Computed values

[DFT-r2SCAN] NiAs-type CrTe, +2% axial strain along [11-20] at fixed cross-section: average nearest-neighbor distance = 2.877 Å, shortest Te–neighbor distance in the first coordination shell = 2.877 Å, distance from Te to its farthest first-shell neighbor = 2.905 Å
[DFT-r2SCAN] Ba3HfSn2O9 in P-3m1 (remark: doubtful: it includes the strain energy of another functional's geometry): ΔEf = -2.93 eV atom⁻¹
[rev-vdW-DF2] Sn3VS7Se in #156: ΔEf = -0.55 eV atom⁻¹
[EAM (force field)] CoNiCu in C2: K0 = 162 GPa
[DFT-PBE] ZnCdSSe in #156, under biaxial strain of +0.5% in the (0001) plane: calculated band-gap energy = 1.08 eV [experiment: Cd0.5Zn0.5S0.5Se0.5 (wurtzite, P63mc): band gap = 2.43 eV (film, 300 K, optical transmission)]
[DFT-r2SCAN] FeRuBi2O6 in #146: net spin moment = 0.60 μ_B/atom
[DFT-PBEsol] hexagonal Ge2Sb2Te5 in P-3m1 (remark: doubtful: it includes the strain energy of another functional's geometry): ΔEf = -0.08 eV atom⁻¹ [experiment: formation enthalpy = -96.16 kJ/mol (layered tetradymite-like, 298 K, silver-saturated, extrapolated from 455-505 K, EMF of galvanic cells)]
[DFT (LDA)] B2NP in #156, (11-20) in-plane biaxial strain of +2%, no out-of-plane cell relaxation: strain energy = 12.99 meV per atom, mean in-plane normal stress in the tension-positive convention = 11.63 GPa
[MACE-MPA-0 (machine-learned potential)] Bi2InGaO6 in P-6m2: second-order elastic constant C44 = 69.72 GPa
[PBE+D3(BJ)] NbReS2Se2 in R3m: average volume per atom = 18.6 Å3/atom
[DFT-PBEsol] AgNaH2O2 in #18, uniaxially strained by +1% along [100] (remark: doubtful: the differences between the cells may be largely numerical noise or rounding): hole effective mass mh* harmonically averaged over directions = 1.496 m₀
[PBE+U] InCr2Mo4O17 in #164: max. atomic spin moment ms = 2.080 μ_B